First-principles data

Formula; Symmetry; Functional; Result; expt.
orthorhombic barium hydride; -; r²SCAN; atomic volume 18.7 Å^3/atom; volume 18.54 Å³/atom (diffraction)
rock-salt EuTe; Fm-3m; vdW-DF-cx; incompressibility 39 GPa; bulk modulus 40 GPa